DFT results

With DFT-LDA, we obtain for spinel CoNi2S4 (Fd-3m) (at 4 GPa) a density of states within about 0.4 eV of the Fermi level of 0.488 states/eV per atom.
When KFe2Se3 (Cmcm) is measured, the ordered moment is 2.1 μB (for Fe, 5 K, neutron powder diffraction). Calculations on KFe2Se3 (Cmcm) with r²SCAN yield a density of states within about 0.4 eV of the Fermi level of 0.603 states/eV per atom, a spin polarisation near the Fermi level of 21.29 % and a largest spin moment on one atom of 2.935 μB.